Computed values

1. CaLaNi in #63: r2SCAN meta-GGA volume 29 Å³/atom
2. ScNbF7 in I4/mmm: HSE06+D3 volume 13 Å³/atom
3. Cu₂Al₂O₅ in #13: r2SCAN meta-GGA volume 11 Å³/atom
4. YCu₃O₆ in #186: r2SCAN meta-GGA volume 11 Å³/atom
5. Cu₂AsF in #91: r²SCAN+rVV10 volume 22 Å³/atom
6. LuMnCo in #74: r2SCAN meta-GGA volume 16 Å³/atom
7. NiGa in C2/m: r2SCAN meta-GGA volume 13 Å³/atom; vs measured: NiGa (Pm-3m): volume 12.09 Å³/atom (diffraction)
8. La₂Ni₂Te₅ in #5: r²SCAN+rVV10 volume 28 Å³/atom
9. MnV₁₁N₆H₂ in #8: r2SCAN meta-GGA volume 9 Å³/atom
10. CaSi₂Sb in #129: r2SCAN meta-GGA volume 24 Å³/atom
11. CoMoF₇ in #14: r²SCAN+U+rVV10 volume 13 Å³/atom
12. Sr2AlS3 in C2: r2SCAN meta-GGA volume 27 Å³/atom